{"compound": "Al1 As2 Ga1", "space_group": "P3m1, No. 156", "system": "ε_biax = +1.5% in the (0001) plane", "method": "HSE06@PBE", "calculated min. direct gap [eV]": 1.329}
{"compound": "Hf1 O3 Pb1", "space_group": "Pm-3m, No. 221", "system": "in the unit cell of PbTiO3", "method": "HSE06", "calculated min. direct gap [eV]": 3.486, "measured": "unstrained Hf1 O3 Pb1 (perovskite, Pbam): band gap 3.4 eV (optical measurement)"}
{"compound": "Al1 In1 O3", "space_group": "P63/mmc, No. 194", "method": "GW (G0W0@PBE)", "calculated min. direct gap [eV]": 4.117}
{"compound": "Ba4 Ca1 O15 Sn5", "space_group": "P4/mmm, No. 123", "method": "HSE06@PBE", "calculated min. direct gap [eV]": 3.216}
{"compound": "Cl4 Cu1 Ga1", "space_group": "Cmmm, No. 65", "method": "HSE06", "calculated min. direct gap [eV]": 1.567}
{"compound": "Br1 Cl1 Li6 O2", "space_group": "P4/mmm, No. 123", "system": "uniaxially strained by +2.4% along [001]", "method": "HSE06@PBE", "calculated min. direct gap [eV]": 6.085}
{"compound": "AlN", "space_group": "Fm-3m", "system": "-4.5% biaxial strain in the (110) plane", "method": "HSE06", "calculated min. direct gap [eV]": 7.740, "measured": "AlN (F-43m): smallest direct gap 5.93 eV (film, spectroscopic ellipsometry)"}
{"compound": "4H-SiC", "system": "uniaxial [0001] strain of +1%, laterally clamped", "method": "GW (G0W0@PBE)", "calculated min. direct gap [eV]": 4.284, "measured": "unstrained SiC (3C, F-43m): smallest direct gap 6.0 eV (298 K)"}